Simulation summary

1. SrGa4O7 (C2/c), +1.5% uniaxial strain along [010]: SCAN0 theoretical minimum direct band gap 5.297 eV
2. S2TeZn3 (P3m1, no. 156), -1.5% biaxial strain in the (0001) plane, other dimensions held: r2SCAN average distance from each atom to its closest neighbor 2.360 Å, minimum first-shell distance around Zn 2.298 Å, distance from zinc to the furthest atom in its first coordination sphere 2.616 Å
3. zinc-blende BN, -0.5% biaxial strain in the (111) plane: PET-OMAD-S (machine-learned potential) cell volume per atom 5.8 Å^3/atom; vs experiment: unstrained BN (F-43m): volume = 5.91 Å³/atom (diffraction)
4. gamma-InSe (R3m, no. 160), +1.5% shear strain between [1-100] and [0001]: r2SCAN+D3(BJ) total energy per atom referenced to zero strain 0.203 meV atom⁻¹, τ_shear 0.148 GPa